Relaxed structures from a DFT study of interstitial P in Si2CN4 (Aea2)

They can include metastable forms and reference structures, such as a clean host or a free molecule. Learned potentials proposed many of the starting structures, and made any amorphous part.

A periodic cell (C12N48PSi24, net moment 1 μB), relaxed in DD-RSH-CAM:
85
Lattice="10.9346 0 0 5.4673 -6.963 -7.2743 5.4673 6.963 -7.2743" pbc="T T T"
C 10.93 0.029 -14.342
C 16.379 0.017 -14.332
N 13.841 -1.19 -11.947
N 19.332 -1.158 -11.883
C 13.664 -0.014 -11.919
C 19.135 0.016 -11.904
N 13.504 1.168 -11.859
N 18.926 1.192 -11.89
N 10.84 -1.14 -9.95
Si 7.683 -4.105 -9.673
Si 13.127 -4.116 -9.67
Si 10.417 -2.77 -9.73
Si 15.868 -2.794 -9.681
Si 11.474 2.824 -9.664
Si 16.917 2.844 -9.687
Si 8.725 4.168 -9.674
Si 14.194 4.176 -9.681
N 16.209 -1.151 -9.479
C 16.385 0.028 -9.504
N 16.56 1.206 -9.489
C 10.885 -0.16 -9.19
N 11.163 1.169 -9.216
N 11.629 -3.713 -8.916
N 17.105 -3.729 -8.918
N 14.366 -3.173 -8.915
N 8.907 -3.139 -8.922
N 7.489 3.221 -8.924
N 12.969 3.236 -8.912
N 10.232 3.768 -8.918
N 15.695 3.791 -8.923
P 10.738 0.575 -7.616
Si 5.993 -4.127 -7.255
Si 11.453 -4.117 -7.259
Si 7.628 2.817 -7.26
Si 15.868 4.183 -7.256
Si 8.712 -2.805 -7.248
Si 14.2 -2.79 -7.246
Si 13.165 2.858 -7.246
Si 10.395 4.152 -7.247
N 11.112 -5.769 -7.052
N 7.768 1.141 -7.057
N 16.23 5.814 -7.062
N 5.631 -5.756 -7.04
N 8.305 -1.181 -6.969
N 13.899 -1.134 -7.017
C 8.028 -0.02 -7.032
C 13.757 0.049 -7.041
N 13.61 1.235 -7.028
N 10.708 5.802 -7.026
N 7.5 -3.774 -6.49
N 12.958 -3.728 -6.494
N 10.224 -3.169 -6.495
N 15.701 -3.186 -6.487
N 6.148 3.236 -6.492
N 11.643 3.213 -6.487
N 8.899 3.707 -6.497
N 14.36 3.829 -6.505
Si 7.672 -4.167 -4.823
Si 13.129 -4.13 -4.829
Si 4.938 -2.831 -4.814
Si 10.388 -2.791 -4.826
Si 5.979 2.801 -4.838
Si 11.463 2.839 -4.809
Si 8.71 4.129 -4.836
Si 14.195 4.162 -4.829
N 5.689 1.143 -4.659
N 5.326 -1.21 -4.555
N 10.713 -1.143 -4.604
C 5.503 -0.031 -4.628
C 10.932 0.027 -4.574
N 11.148 1.2 -4.519
N 6.151 -3.82 -4.066
N 11.626 -3.726 -4.075
N 3.427 -3.192 -4.063
N 8.885 -3.189 -4.072
N 7.482 3.196 -4.07
N 12.955 3.24 -4.063
N 4.721 3.671 -4.079
N 10.217 3.773 -4.071
N 2.928 -1.148 -2.185
N 8.386 -1.146 -2.199
C 2.748 0.033 -2.203
C 8.19 0.03 -2.2
N 2.568 1.212 -2.18
N 7.994 1.205 -2.16

A periodic cell (C12N48PSi24, charge -1), relaxed in DD-RSH-CAM:
85
Lattice="10.9346 0 0 5.4673 -6.963 -7.2743 5.4673 6.963 -7.2743" pbc="T T T"
C 16.44 -0.019 -14.5
C 10.891 -0.001 -14.354
N 19.288 -1.2 -11.904
C 19.151 -0.015 -11.932
N 13.134 1.065 -11.949
N 19.016 1.169 -11.923
N 14.339 -1.052 -11.771
C 14.079 0.268 -11.802
P 15.821 -0.055 -11.616
C 16.198 -0.029 -9.805
Si 7.66 -4.153 -9.684
Si 13.139 -4.121 -9.714
Si 10.387 -2.805 -9.7
Si 15.88 -2.771 -9.657
Si 16.888 2.688 -9.669
Si 11.44 2.829 -9.7
Si 8.686 4.124 -9.687
Si 14.193 4.128 -9.706
N 10.711 -1.161 -9.504
C 10.913 0.014 -9.517
N 11.108 1.187 -9.48
N 16.576 1.111 -9.318
N 16.18 -1.195 -9.245
N 11.637 -3.724 -8.953
N 17.097 -3.788 -8.934
N 8.892 -3.202 -8.93
N 14.368 -3.248 -8.919
N 7.475 3.175 -8.932
N 12.942 3.216 -8.935
N 10.195 3.734 -8.938
N 15.69 3.755 -8.944
Si 5.971 -4.146 -7.272
Si 11.457 -4.147 -7.3
Si 8.708 -2.826 -7.258
Si 14.181 -2.828 -7.273
Si 7.666 2.815 -7.265
Si 13.125 2.802 -7.277
Si 10.4 4.13 -7.283
Si 15.858 4.137 -7.284
N 11.129 -5.803 -7.243
N 10.816 5.763 -7.177
N 5.585 -5.785 -7.092
C 13.634 -0.02 -7.082
N 13.473 1.163 -7.077
N 8.402 -1.174 -7.03
N 13.766 -1.203 -7.034
C 8.221 0.006 -7.039
N 8.073 1.191 -6.987
N 16.181 5.781 -7.04
N 7.476 -3.776 -6.508
N 12.949 -3.785 -6.514
N 10.216 -3.245 -6.511
N 15.678 -3.202 -6.499
N 6.163 3.215 -6.513
N 11.618 3.175 -6.508
N 14.355 3.744 -6.515
N 8.886 3.815 -6.508
Si 7.617 -4.204 -4.838
Si 13.127 -4.163 -4.844
Si 10.392 -2.884 -4.834
Si 4.906 -2.786 -4.843
Si 11.461 2.774 -4.835
Si 6.008 2.857 -4.848
Si 14.181 4.125 -4.85
Si 8.791 4.194 -4.826
C 10.938 -0.058 -4.651
N 10.718 -1.23 -4.617
N 5.202 -1.125 -4.643
C 5.465 0.038 -4.648
N 11.159 1.115 -4.645
N 5.729 1.202 -4.606
N 11.62 -3.826 -4.084
N 6.14 -3.703 -4.074
N 8.887 -3.28 -4.086
N 3.402 -3.188 -4.088
N 12.971 3.164 -4.088
N 7.495 3.318 -4.09
N 10.25 3.703 -4.061
N 4.753 3.763 -4.09
N 8.38 -1.177 -2.266
C 8.179 0 -2.311
N 7.973 1.175 -2.329
N 2.89 -1.192 -2.182
C 2.722 -0.012 -2.209
N 2.558 1.169 -2.194

A periodic cell (C12N48PSi24, charge -2, net moment 1 μB), relaxed in DD-RSH-CAM with forces of up to 0.15 eV/Å left:
85
Lattice="10.9346 0 0 5.4673 -6.963 -7.2743 5.4673 6.963 -7.2743" pbc="T T T"
C 16.422 -0.024 -14.357
C 10.944 0 -14.347
N 13.892 -1.17 -11.88
N 19.345 -1.195 -11.901
C 13.684 0.003 -11.93
C 19.137 -0.022 -11.92
N 13.482 1.178 -11.941
N 18.923 1.152 -11.906
Si 7.681 -4.14 -9.672
Si 13.139 -4.142 -9.697
Si 10.405 -2.837 -9.705
Si 15.868 -2.826 -9.715
N 16.214 -1.173 -9.702
Si 11.46 2.806 -9.69
Si 16.932 2.825 -9.691
Si 8.72 4.133 -9.681
Si 14.194 4.148 -9.682
N 10.792 -1.193 -9.566
C 16.373 0.006 -9.64
N 16.526 1.186 -9.57
C 10.959 -0.016 -9.513
N 11.156 1.16 -9.451
N 11.643 -3.758 -8.922
N 17.101 -3.737 -8.924
N 8.908 -3.196 -8.926
N 14.373 -3.191 -8.927
N 7.491 3.18 -8.928
N 12.964 3.205 -8.923
N 10.227 3.74 -8.924
N 15.7 3.766 -8.923
Si 11.453 -4.155 -7.264
Si 8.729 -2.708 -7.254
Si 13.135 2.806 -7.262
Si 10.388 4.122 -7.26
Si 6 -4.121 -7.248
Si 14.195 -2.836 -7.25
Si 7.694 2.734 -7.245
Si 15.888 4.125 -7.245
N 5.698 -5.791 -7.072
N 11.128 -5.808 -7.072
N 8.634 -1.084 -7.071
C 13.637 -0.021 -7.068
N 13.477 1.161 -7.068
N 13.784 -1.204 -7.034
N 8.249 1.2 -7.028
N 10.79 5.759 -7.046
N 16.186 5.79 -7.037
C 7.873 -0.039 -6.946
P 6.059 -0.328 -6.769
N 12.965 -3.791 -6.506
N 7.497 -3.729 -6.504
N 10.225 -3.243 -6.496
N 15.675 -3.239 -6.482
N 6.17 3.186 -6.503
N 11.631 3.184 -6.502
N 14.363 3.748 -6.505
N 8.88 3.806 -6.513
C 5.651 -0.061 -4.987
Si 13.146 -4.152 -4.831
Si 7.657 -4.132 -4.847
Si 10.398 -2.832 -4.848
Si 4.951 -2.744 -4.809
Si 5.997 2.695 -4.836
Si 11.466 2.789 -4.838
Si 8.718 4.134 -4.845
Si 14.216 4.113 -4.831
N 10.757 -1.198 -4.601
C 10.95 -0.025 -4.639
N 11.17 1.146 -4.608
N 5.708 1.119 -4.452
N 5.236 -1.162 -4.419
N 6.158 -3.789 -4.077
N 11.639 -3.754 -4.084
N 3.432 -3.222 -4.068
N 8.901 -3.218 -4.068
N 7.49 3.223 -4.071
N 12.963 3.197 -4.073
N 4.772 3.719 -4.087
N 10.219 3.704 -4.091
N 8.385 -1.173 -2.191
C 2.716 -0.008 -2.196
C 8.215 0.009 -2.209
N 2.523 1.17 -2.182
N 8.072 1.191 -2.166
N 2.876 -1.189 -2.15

A periodic cell (C12N48PSi24, charge -3), relaxed in DD-RSH-CAM with forces of up to 0.14 eV/Å left:
85
Lattice="10.9346 0 0 5.4673 -6.963 -7.2743 5.4673 6.963 -7.2743" pbc="T T T"
C 11.246 -0.05 -14.357
C 16.436 -0.055 -14.323
C 13.558 -0.072 -12.563
N 13.471 1.105 -12.049
N 13.895 -1.15 -11.919
C 19.138 -0.012 -11.879
N 19.265 -1.199 -11.837
N 18.982 1.173 -11.849
Si 13.15 -4.147 -9.697
Si 10.414 -2.823 -9.672
Si 15.874 -2.797 -9.684
Si 11.476 2.821 -9.695
Si 16.941 2.86 -9.662
Si 14.2 4.121 -9.714
Si 8.738 4.307 -9.653
Si 7.683 -4.226 -9.61
N 10.823 -1.189 -9.468
N 16.171 -1.136 -9.457
C 10.98 -0.007 -9.489
C 16.375 0.038 -9.485
N 16.593 1.211 -9.457
N 11.124 1.175 -9.449
N 11.643 -3.786 -8.916
N 17.099 -3.708 -8.932
N 8.908 -3.155 -8.932
N 14.367 -3.206 -8.92
N 7.516 3.249 -8.935
N 12.979 3.196 -8.915
N 10.257 3.764 -8.927
N 15.697 3.799 -8.922
Si 5.988 -4.209 -7.276
Si 8.735 -2.803 -7.263
Si 7.655 2.862 -7.267
Si 10.423 4.078 -7.251
Si 11.48 -4.186 -7.25
Si 14.213 -2.849 -7.246
Si 13.169 2.808 -7.248
Si 15.858 4.298 -7.241
N 5.481 -5.756 -7.081
C 8.197 0.021 -7.086
C 13.662 -0.028 -7.073
N 7.864 1.165 -7.103
N 13.508 1.154 -7.075
N 15.841 5.941 -7.064
P 7.535 6.291 -7.092
N 11.18 -5.842 -7.042
N 13.807 -1.21 -7.033
N 8.532 -1.126 -7.034
N 10.771 5.733 -7.015
N 12.98 -3.791 -6.482
N 7.481 -3.676 -6.518
N 10.244 -3.244 -6.502
N 15.713 -3.174 -6.501
N 11.668 3.161 -6.479
N 6.16 3.263 -6.503
N 8.983 3.592 -6.465
N 14.376 3.731 -6.471
Si 7.675 -4.26 -4.899
Si 8.733 4.205 -4.855
Si 13.179 -4.138 -4.8
Si 10.398 -2.862 -4.832
Si 4.964 -2.815 -4.838
Si 6.003 2.849 -4.848
Si 11.475 2.802 -4.799
Si 14.185 4.12 -4.811
N 5.359 -1.168 -4.651
C 5.492 0.015 -4.654
N 10.723 -1.204 -4.632
C 10.925 -0.029 -4.633
N 11.109 1.15 -4.612
N 5.649 1.199 -4.637
N 6.183 -3.775 -4.081
N 11.656 -3.761 -4.068
N 8.907 -3.274 -4.092
N 3.454 -3.161 -4.059
N 7.505 3.212 -4.078
N 4.772 3.772 -4.064
N 10.244 3.765 -4.07
N 12.983 3.15 -4.044
N 8.315 -1.198 -2.322
N 3.04 -1.029 -2.273
C 8.18 -0.015 -2.272
N 8.018 1.167 -2.219
N 2.555 1.207 -1.92
C 2.652 -0.016 -1.551

A periodic cell (C12N48PSi24, charge -1), relaxed in HSE06:
85
Lattice="10.9346 0 0 5.4673 -6.963 -7.2743 5.4673 6.963 -7.2743" pbc="T T T"
C 16.407 -0.083 -14.325
C 10.935 0.052 -14.329
N 13.461 1.183 -12.056
N 13.826 -1.19 -11.971
C 13.647 -0.003 -12.028
C 19.125 -0.008 -11.88
N 18.996 1.184 -11.86
N 19.258 -1.199 -11.847
Si 13.124 -4.166 -9.711
Si 7.669 -4.146 -9.695
Si 10.405 -2.838 -9.716
Si 15.855 -2.824 -9.72
C 10.99 -0.03 -9.652
N 11.104 1.16 -9.684
Si 11.459 2.811 -9.741
Si 16.9 2.821 -9.709
Si 8.706 4.137 -9.689
Si 14.177 4.132 -9.707
N 10.88 -1.222 -9.58
C 16.342 0.005 -9.495
N 16.47 1.195 -9.508
N 16.195 -1.187 -9.448
N 17.089 -3.761 -8.954
N 14.342 -3.199 -8.957
N 8.878 -3.119 -8.951
N 12.958 3.148 -8.955
N 7.482 3.164 -8.951
N 10.224 3.725 -8.952
N 11.603 -3.826 -8.949
N 15.686 3.787 -8.939
Si 11.46 -4.209 -7.267
Si 6.009 -4.091 -7.282
Si 8.798 -2.751 -7.264
Si 14.173 -2.837 -7.284
Si 7.603 2.744 -7.276
Si 13.133 2.794 -7.277
Si 10.394 4.054 -7.266
Si 15.833 4.19 -7.277
C 13.694 -0.015 -7.062
N 7.63 1.046 -7.097
N 13.607 1.181 -7.051
N 16.138 5.845 -7.05
N 11.147 -5.863 -7.049
N 5.732 -5.74 -7.002
N 13.782 -1.211 -7.026
N 10.735 5.698 -7.005
N 8.89 -1.04 -6.915
C 8.611 0.276 -6.943
P 10.375 -0.012 -6.752
N 12.979 -3.827 -6.53
N 7.497 -3.621 -6.533
N 10.258 -3.257 -6.502
N 15.689 -3.175 -6.532
N 11.614 3.092 -6.521
N 6.128 3.257 -6.516
N 8.882 3.664 -6.527
N 14.32 3.805 -6.529
Si 7.67 -4.115 -4.885
Si 4.918 -2.797 -4.861
C 10.735 -0.021 -4.931
Si 5.97 2.839 -4.863
Si 8.725 4.119 -4.871
Si 13.127 -4.152 -4.841
Si 10.41 -2.768 -4.819
Si 11.426 2.681 -4.818
Si 14.151 4.13 -4.845
C 5.444 0.023 -4.652
N 5.268 -1.163 -4.633
N 5.613 1.207 -4.611
N 10.712 -1.195 -4.376
N 11.113 1.109 -4.408
N 11.62 -3.799 -4.103
N 6.162 -3.737 -4.126
N 3.413 -3.175 -4.097
N 8.893 -3.236 -4.083
N 7.479 3.199 -4.1
N 12.956 3.154 -4.095
N 4.735 3.762 -4.106
N 10.232 3.768 -4.113
N 8.256 -1.22 -2.165
C 2.761 0.011 -2.159
C 8.163 -0.026 -2.22
N 8.041 1.168 -2.216
N 2.913 -1.181 -2.148
N 2.643 1.206 -2.1

A periodic cell (C12N48PSi24, net moment 1 μB), relaxed in DD-RSH-CAM:
85
Lattice="10.9346 0 0 5.4673 -6.963 -7.2743 5.4673 6.963 -7.2743" pbc="T T T"
C 10.919 0.028 -14.353
C 16.351 -0.161 -14.041
P 16.2 0.578 -12.465
N 19.365 -1.135 -11.868
C 13.495 -0.019 -11.88
C 19.222 0.048 -11.891
N 13.235 1.142 -11.9
N 19.075 1.234 -11.878
N 13.771 -1.18 -11.823
Si 13.139 -4.166 -9.673
Si 7.661 -4.129 -9.679
Si 10.405 -2.831 -9.664
Si 15.856 -2.792 -9.676
Si 11.447 2.8 -9.687
Si 16.932 2.838 -9.657
Si 14.181 4.131 -9.684
Si 8.729 4.164 -9.678
N 16.18 -1.145 -9.453
C 10.969 -0.031 -9.477
N 11.157 1.143 -9.505
N 10.791 -1.21 -9.408
C 16.4 0.026 -9.424
N 16.615 1.199 -9.37
N 11.619 -3.818 -8.914
N 17.093 -3.727 -8.925
N 8.894 -3.193 -8.914
N 14.353 -3.19 -8.921
N 7.49 3.24 -8.914
N 12.95 3.2 -8.92
N 10.188 3.669 -8.93
N 15.687 3.772 -8.919
N 10.843 5.823 -7.527
Si 5.984 -4.12 -7.261
Si 14.194 -2.787 -7.257
Si 10.416 4.194 -7.307
Si 15.867 4.17 -7.254
Si 11.474 -4.139 -7.24
Si 8.726 -2.795 -7.249
Si 13.127 2.847 -7.246
Si 7.683 2.856 -7.25
N 5.628 -5.757 -7.064
C 8.216 0.032 -7.052
C 13.658 0.029 -7.051
N 16.208 5.812 -7.054
N 8.396 -1.148 -7.035
N 13.854 -1.147 -7.049
N 8.036 1.211 -7.03
N 13.461 1.204 -7.012
N 11.163 -5.795 -6.795
N 7.492 -3.744 -6.498
N 12.968 -3.727 -6.487
N 10.233 -3.198 -6.492
N 15.696 -3.173 -6.499
N 6.171 3.235 -6.492
N 11.629 3.251 -6.492
N 8.906 3.823 -6.498
N 14.365 3.79 -6.49
Si 7.626 -4.144 -4.834
Si 13.164 -4.106 -4.822
Si 4.932 -2.779 -4.831
Si 10.396 -2.811 -4.821
Si 5.993 2.836 -4.83
Si 11.452 2.846 -4.835
Si 8.711 4.159 -4.824
Si 14.2 4.172 -4.821
N 10.709 -1.161 -4.602
N 5.293 -1.148 -4.637
C 5.463 0.029 -4.644
C 10.912 0.017 -4.633
N 5.633 1.206 -4.616
N 11.111 1.194 -4.626
N 11.643 -3.751 -4.06
N 6.147 -3.724 -4.066
N 8.9 -3.257 -4.07
N 3.424 -3.136 -4.079
N 7.501 3.188 -4.067
N 12.956 3.236 -4.071
N 4.766 3.776 -4.062
N 10.224 3.798 -4.072
N 2.929 -1.156 -2.183
N 8.378 -1.188 -2.245
C 2.733 0.018 -2.205
C 8.197 -0.013 -2.22
N 2.525 1.194 -2.191
N 8.033 1.168 -2.161

A periodic cell (C12N48PSi24, charge +2, atomic moments summing to 0.6 μB), relaxed in r2SCAN with forces of up to 0.14 eV/Å left:
85
Lattice="10.9346 0 0 5.4673 -6.963 -7.2743 5.4673 6.963 -7.2743" pbc="T T T"
C 10.871 -0.03 -14.256
C 16.332 0.117 -14.313
N 19.19 -1.26 -11.968
C 19.064 -0.058 -11.983
N 18.926 1.141 -11.957
N 13.865 -1.183 -11.796
C 13.688 0.009 -11.83
N 13.521 1.202 -11.787
Si 7.667 -4.167 -9.663
Si 13.1 -4.118 -9.686
Si 10.359 -2.811 -9.732
Si 15.872 -2.834 -9.667
N 10.69 -1.144 -9.665
Si 16.911 2.794 -9.676
Si 11.432 2.86 -9.716
Si 8.695 4.129 -9.707
Si 14.185 4.181 -9.686
C 10.879 0.036 -9.625
C 16.396 -0.019 -9.451
N 16.292 -1.22 -9.441
N 11.07 1.221 -9.419
N 16.491 1.183 -9.391
N 12.96 3.186 -8.961
N 15.704 3.803 -8.953
N 17.07 -3.838 -8.936
N 11.604 -3.686 -8.933
N 8.866 -3.153 -8.935
N 14.338 -3.157 -8.941
N 7.504 3.139 -8.945
N 10.226 3.826 -8.948
Si 6.001 -4.193 -7.254
Si 11.43 -4.043 -7.265
Si 14.228 -2.86 -7.272
Si 8.685 -2.788 -7.257
Si 7.671 2.829 -7.263
Si 13.08 2.895 -7.302
Si 15.865 4.121 -7.27
Si 10.347 4.268 -7.291
N 13.949 -1.11 -7.052
C 13.492 -0.027 -7.084
N 12.865 1.087 -7.058
N 5.632 -5.809 -6.965
N 11.01 -5.651 -6.983
N 8.194 -1.189 -7.009
C 8.118 0.013 -7.011
N 10.716 5.883 -7.033
P 11.083 0.791 -6.905
N 8.104 1.221 -6.937
N 16.095 5.752 -6.934
N 7.52 -3.821 -6.517
N 12.948 -3.691 -6.505
N 15.719 -3.19 -6.521
N 10.236 -3.036 -6.499
N 6.153 3.17 -6.526
N 11.604 3.317 -6.513
N 14.373 3.625 -6.513
N 8.871 3.83 -6.517
N 11.05 1.147 -5.104
Si 5.983 2.795 -4.855
Si 14.171 4.088 -4.856
Si 7.66 -4.157 -4.837
Si 13.117 -4.177 -4.85
Si 10.372 -2.857 -4.801
Si 4.914 -2.833 -4.839
Si 11.445 2.911 -4.843
Si 8.695 4.156 -4.833
N 5.23 -1.207 -4.557
C 5.437 -0.021 -4.613
C 10.895 -0.019 -4.616
N 5.629 1.168 -4.618
N 10.741 -1.165 -4.375
N 6.141 -3.788 -4.107
N 11.604 -3.805 -4.087
N 3.404 -3.227 -4.097
N 8.855 -3.149 -4.086
N 12.952 3.114 -4.084
N 7.483 3.183 -4.091
N 4.738 3.734 -4.109
N 10.2 3.731 -4.06
N 2.795 -1.222 -2.188
C 2.709 -0.02 -2.187
N 8.328 -1.169 -2.129
C 8.147 0.024 -2.149
N 2.605 1.181 -2.141
N 7.973 1.218 -2.115

A periodic cell (C12N48PSi24, atomic moments summing to 0.5 μB), relaxed in r2SCAN with forces of up to 0.12 eV/Å left:
85
Lattice="10.9346 0 0 5.4673 -6.963 -7.2743 5.4673 6.963 -7.2743" pbc="T T T"
C 10.913 0.036 -14.332
C 16.365 -0.182 -14.031
P 16.209 0.514 -12.418
C 13.473 -0.031 -11.859
C 19.232 0.056 -11.861
N 13.222 1.145 -11.9
N 13.724 -1.209 -11.758
N 19.34 -1.144 -11.827
N 19.125 1.26 -11.838
Si 13.141 -4.176 -9.688
Si 7.657 -4.12 -9.696
Si 10.413 -2.845 -9.675
Si 15.847 -2.787 -9.692
Si 11.447 2.787 -9.708
Si 16.929 2.841 -9.67
Si 14.177 4.121 -9.705
Si 8.727 4.165 -9.698
C 11 -0.056 -9.451
N 11.148 1.137 -9.493
N 16.198 -1.156 -9.415
C 16.39 0.033 -9.384
N 10.869 -1.253 -9.349
N 16.578 1.224 -9.309
N 17.076 -3.746 -8.953
N 10.19 3.666 -8.958
N 11.599 -3.883 -8.941
N 8.881 -3.159 -8.94
N 14.33 -3.158 -8.947
N 7.499 3.222 -8.939
N 12.959 3.169 -8.944
N 15.696 3.805 -8.947
N 10.875 5.831 -7.579
Si 11.475 -4.164 -7.252
Si 5.977 -4.109 -7.28
Si 8.728 -2.791 -7.266
Si 14.184 -2.782 -7.273
Si 7.69 2.87 -7.265
Si 13.124 2.858 -7.259
Si 10.416 4.205 -7.337
Si 15.868 4.174 -7.273
N 5.576 -5.729 -7.031
N 8.388 -1.154 -6.999
N 13.797 -1.159 -7.014
C 8.24 0.045 -7.027
C 13.636 0.036 -7.019
N 8.098 1.244 -6.996
N 13.471 1.229 -6.962
N 5.312 5.801 -7.026
N 11.158 -5.801 -6.754
N 7.498 -3.76 -6.528
N 12.979 -3.759 -6.512
N 10.243 -3.191 -6.52
N 15.704 -3.132 -6.529
N 6.162 3.213 -6.52
N 11.616 3.251 -6.516
N 14.354 3.823 -6.513
N 8.895 3.877 -6.526
Si 7.617 -4.148 -4.858
Si 4.929 -2.772 -4.85
Si 11.452 2.853 -4.853
Si 13.165 -4.102 -4.836
Si 10.393 -2.822 -4.841
Si 5.996 2.839 -4.848
Si 8.711 4.16 -4.838
Si 14.205 4.178 -4.832
N 5.341 -1.161 -4.607
N 10.72 -1.179 -4.578
C 5.462 0.035 -4.62
C 10.901 0.017 -4.623
N 5.582 1.232 -4.579
N 11.076 1.212 -4.615
N 11.631 -3.779 -4.083
N 6.128 -3.746 -4.093
N 8.89 -3.259 -4.097
N 3.405 -3.089 -4.11
N 7.519 3.147 -4.094
N 12.97 3.215 -4.097
N 4.787 3.81 -4.087
N 10.237 3.83 -4.098
N 8.333 -1.212 -2.245
C 2.737 0.023 -2.178
C 8.207 -0.017 -2.211
N 2.551 1.216 -2.154
N 2.913 -1.168 -2.144
N 8.103 1.184 -2.127

A periodic cell (C12N48PSi24, charge -2, atomic moments summing to 0.5 μB), relaxed in r2SCAN with forces of up to 0.11 eV/Å left:
85
Lattice="10.9346 0 0 5.4673 -6.963 -7.2743 5.4673 6.963 -7.2743" pbc="T T T"
C 16.451 -0.017 -14.493
C 10.891 0.022 -14.359
N 19.283 -1.173 -11.889
C 19.167 0.027 -11.891
N 13.183 1.058 -11.914
N 13.578 -1.219 -11.832
C 13.983 0.028 -11.77
N 19.066 1.228 -11.842
P 15.803 0.327 -11.606
C 16.208 0.071 -9.822
Si 7.66 -4.102 -9.695
Si 13.154 -4.144 -9.717
Si 10.41 -2.779 -9.703
Si 15.869 -2.688 -9.694
Si 16.932 2.741 -9.664
Si 11.475 2.842 -9.713
Si 14.215 4.117 -9.718
Si 8.733 4.162 -9.693
C 10.914 0.038 -9.463
N 10.726 -1.151 -9.413
N 11.069 1.23 -9.419
N 16.156 -1.114 -9.263
N 16.639 1.166 -9.224
N 11.65 -3.715 -8.968
N 17.094 -3.721 -8.964
N 10.25 3.791 -8.954
N 15.729 3.809 -8.955
N 8.902 -3.164 -8.945
N 14.371 -3.217 -8.945
N 7.526 3.202 -8.939
N 12.987 3.178 -8.94
N 11.092 -5.784 -7.297
Si 5.995 -4.117 -7.302
Si 11.476 -4.14 -7.311
Si 8.725 -2.826 -7.259
Si 14.2 -2.832 -7.288
Si 7.688 2.833 -7.267
Si 13.144 2.805 -7.27
Si 10.413 4.133 -7.275
Si 15.879 4.155 -7.282
N 5.55 -5.745 -7.148
N 10.885 5.749 -7.12
N 8.392 -1.186 -6.993
N 13.74 -1.225 -6.993
C 8.231 0.011 -7.018
C 13.644 -0.024 -7.043
N 8.103 1.211 -6.963
N 13.515 1.176 -7.014
N 16.194 5.792 -7
N 7.506 -3.8 -6.529
N 12.983 -3.814 -6.526
N 10.251 -3.215 -6.521
N 15.709 -3.174 -6.517
N 6.172 3.21 -6.521
N 11.626 3.157 -6.519
N 8.902 3.818 -6.523
N 14.363 3.775 -6.524
Si 4.952 -2.795 -4.853
Si 14.205 4.161 -4.856
Si 7.662 -4.273 -4.848
Si 13.151 -4.121 -4.838
Si 10.404 -2.856 -4.838
Si 11.454 2.833 -4.83
Si 6.016 2.854 -4.849
Si 8.712 4.229 -4.829
N 5.303 -1.154 -4.631
N 10.704 -1.193 -4.619
C 5.434 0.044 -4.644
C 10.92 -0.006 -4.62
N 5.55 1.243 -4.59
N 11.134 1.182 -4.566
N 6.171 -3.727 -4.092
N 11.664 -3.742 -4.07
N 8.899 -3.251 -4.105
N 3.429 -3.133 -4.103
N 7.547 3.118 -4.121
N 12.991 3.193 -4.105
N 4.791 3.829 -4.104
N 10.251 3.806 -4.099
N 2.928 -1.158 -2.167
N 8.341 -1.211 -2.234
C 2.74 0.033 -2.189
C 8.166 -0.018 -2.219
N 2.555 1.224 -2.157
N 7.978 1.171 -2.149

A periodic cell (C12N48PSi24, charge -2, atomic moments summing to 0.5 μB), relaxed in r2SCAN with forces of up to 0.11 eV/Å left:
85
Lattice="10.9346 0 0 5.4673 -6.963 -7.2743 5.4673 6.963 -7.2743" pbc="T T T"
C 16.433 -0.027 -14.316
C 11.248 -0.028 -14.195
P 13.069 -0.327 -14.031
C 13.474 -0.071 -12.246
C 19.114 -0.038 -11.887
N 19.269 -1.23 -11.844
N 18.926 1.151 -11.838
N 13.422 1.114 -11.688
N 13.905 -1.167 -11.649
Si 13.145 -4.156 -9.707
Si 7.679 -4.133 -9.699
Si 10.41 -2.805 -9.694
Si 15.889 -2.834 -9.692
Si 11.467 2.832 -9.712
Si 16.927 2.826 -9.683
Si 8.742 4.14 -9.736
Si 14.196 4.117 -9.727
C 10.912 0.023 -9.467
N 10.783 -1.176 -9.438
N 16.306 -1.211 -9.388
C 16.433 -0.012 -9.442
N 11.008 1.225 -9.417
N 16.595 1.185 -9.418
N 10.25 3.815 -8.951
N 15.707 3.8 -8.954
N 11.629 -3.775 -8.949
N 17.103 -3.819 -8.948
N 8.892 -3.157 -8.944
N 14.373 -3.21 -8.945
N 7.517 3.216 -8.945
N 12.975 3.174 -8.942
Si 5.978 -4.229 -7.254
Si 11.471 -4.161 -7.28
Si 14.217 -2.854 -7.274
Si 8.72 -2.833 -7.255
Si 13.153 2.795 -7.277
Si 7.671 2.856 -7.262
Si 10.418 4.121 -7.263
Si 15.862 4.273 -7.273
C 13.636 -0.043 -7.069
N 13.504 1.154 -7.056
N 15.916 5.905 -7.064
N 11.082 -5.79 -7.04
N 5.376 -5.743 -6.982
N 8.402 -1.182 -6.99
N 13.753 -1.242 -7.014
C 8.187 0.006 -7.044
N 7.971 1.193 -7.043
N 10.866 5.735 -6.993
N 7.517 -3.806 -6.523
N 12.992 -3.829 -6.529
N 10.257 -3.193 -6.53
N 15.748 -3.118 -6.547
N 11.63 3.133 -6.527
N 6.165 3.251 -6.53
N 8.93 3.742 -6.495
N 14.371 3.727 -6.517
Si 13.144 -4.184 -4.854
Si 4.953 -2.819 -4.868
Si 6.013 2.846 -4.868
Si 14.208 4.121 -4.863
Si 7.668 -4.275 -4.845
Si 10.394 -2.861 -4.846
Si 11.466 2.801 -4.843
Si 8.731 4.222 -4.814
N 5.607 1.211 -4.659
N 5.244 -1.171 -4.575
N 10.757 -1.224 -4.582
C 5.432 0.018 -4.644
C 10.941 -0.033 -4.614
N 11.129 1.158 -4.592
N 11.636 -3.799 -4.095
N 6.17 -3.746 -4.095
N 3.449 -3.248 -4.119
N 8.893 -3.242 -4.115
N 7.527 3.154 -4.105
N 12.983 3.172 -4.104
N 4.786 3.785 -4.09
N 10.26 3.761 -4.089
N 2.891 -1.179 -2.448
C 2.783 0.017 -2.37
N 8.283 -1.218 -2.298
N 2.685 1.214 -2.271
C 8.157 -0.023 -2.234
N 7.993 1.171 -2.15
